Simulation summary

Task: estimate the r2SCAN result for K2Cu(SO4)2·6H2O [P21/c].
Answer: atomic volume 10.4 Å^3/atom
In the lab, it shows a volume of 10.56 Å³/atom (diffraction).

Q: What does r2SCAN give for tetragonal Ga2ZnCoBa [P4/mmm]?
A: The absorption cross section per unit volume of a small sphere in water from 400 to 700 nm is 11 μm²/μm³ and the absorption cross section per unit volume of a small sphere in water from 700 to 1350 nm is 3.0 μm²/μm³.

Task: estimate the r2SCAN result for Ca3PdZn [P21/m].
Answer: hyperbolic bandwidth 0.00 eV and average interband dielectric loss factor ε″ over the 800–2500 nm band 37

Q: What does r2SCAN+rVV10 give for rhombohedral SnIn4CaS8 [R3m]?
A: The In 5s orbital occupancy per atom is 0.9, the In 5s-band center vs. E_F (occupied states) is -7.32 eV, the In 5p orbital occupancy per atom is 1.5, the Sn 5s orbital occupancy per atom is 1.8, the Sn 5s-band center vs. E_F (occupied states) is -5.31 eV and the Sn 5p orbital occupancy per atom is 1.7.